Calculated properties

Ba4HfSn3O12 [R-3m] by PBEsol => enthalpy of formation -2.58 eV per atom
BiTeS2O [P4/nmm] by PBEsol => enthalpy of formation -0.54 eV per atom
InSb3S2Te4 [P1], sheet, 1 layer by r2SCAN+D3(BJ) => enthalpy of formation -0.18 eV per atom
CdSnS2 [P63mc] by SevenNet-l3i5 (machine-learned potential) => enthalpy of formation -0.44 eV per atom
Ti3Fe2Ga [P4/mmm] by rMS-RPBEl (remark: doubtful: it includes the strain energy of another functional's geometry) => enthalpy of formation -0.40 eV per atom
VW3Ir4 [Imm2] by PET-OMat-S (machine-learned potential) => enthalpy of formation -0.24 eV per atom
Hf2TiRh3 [P4/mmm] by r2SCAN+SOC (remark: doubtful: it includes the strain energy of another functional's geometry) => enthalpy of formation -0.84 eV per atom
Cu2Al [P-3m1] by PBEsol => enthalpy of formation -0.21 eV per atom; vs expt.: Cu2Al (phase not stated): formation enthalpy = -0.239 eV/atom (298 K)
ordered Ag2Al0.5Ga0.5 [P321] by HSE06 => enthalpy of formation -0.06 eV per atom
Pd4Cu5 [I4/mmm] by vdW-DF2 (remark: doubtful: it includes the strain energy of another functional's geometry) => enthalpy of formation 0.02 eV per atom
La2AsBi [R-3m] by BEEF-vdW (remark: doubtful: it includes the strain energy of another functional's geometry) => enthalpy of formation -1.27 eV per atom
TaNb2Ge6 [C222] by OFR2 => enthalpy of formation -0.30 eV per atom
Hf2Ru [P4/mmm] by optPBE-vdW (remark: doubtful: it includes the strain energy of another functional's geometry) => enthalpy of formation -0.51 eV per atom
ScIrCoSn [F-43m] by SevenNet-l3i5 (machine-learned potential) => enthalpy of formation -0.55 eV per atom
Cs3RbSn4Bi4 [Cm] by r2SCAN => enthalpy of formation -0.36 eV per atom
Cs2Pt2NiSe4 [Fmmm] by PBEsol => enthalpy of formation -0.69 eV per atom
BeCu2SiTe4 [I-42m] by r2SCAN => enthalpy of formation -0.18 eV per atom
ScZrRh2 [Fm-3m] by r2SCAN => enthalpy of formation -0.95 eV per atom
Sn3Ge2S5Se5 [Cm] by rVV10 => enthalpy of formation -0.29 eV per atom
Cu4Ge2Te5Se [P1] by AM05 (remark: doubtful: it includes the strain energy of another functional's geometry) => enthalpy of formation -0.04 eV per atom
MgYAlGe2 [P3m1] by PBEsol => enthalpy of formation -0.51 eV per atom
CsMnBiCl6 [P312] by HSE06 => enthalpy of formation -1.52 eV per atom
Cu2GeSe3 [Cc] by HSE06 => enthalpy of formation -0.36 eV per atom; vs expt.: formation enthalpy = -170 kJ/mol (at 298 K, by electromotive force measurements)
NbZnGa [P4/nmm] by r2SCAN+SOC => enthalpy of formation -0.26 eV per atom
IrNiSe4 [C2/m] by rev-vdW-DF2 (remark: doubtful: it includes the strain energy of another functional's geometry) => enthalpy of formation -0.28 eV per atom
MgHf2O5 [Cmcm] by LDA (remark: doubtful: it includes the strain energy of another functional's geometry) => enthalpy of formation -3.61 eV per atom
ordered Hf0.2Zr0.8Zn [P4/mmm] by HSE06 (remark: doubtful: it includes the strain energy of another functional's geometry) => enthalpy of formation -0.28 eV per atom
HfNAt [Pmmn] by SCAN+rVV10 (remark: doubtful: it includes the strain energy of another functional's geometry) => enthalpy of formation -1.67 eV per atom
ordered LiTe0.5S1.5 [P21/c] by PBEsol => enthalpy of formation -0.72 eV per atom
Ba6PtS5 [C2/m] by rev-vdW-DF2 (remark: doubtful: it includes the strain energy of another functional's geometry) => enthalpy of formation -2.02 eV per atom
La7YHf6 [Amm2] by HSE06 => enthalpy of formation 0.18 eV per atom
ordered WSe1.5Te0.5 [P2/m] by PET-OMAD-S+D3(BJ) (machine-learned potential) => enthalpy of formation -0.43 eV per atom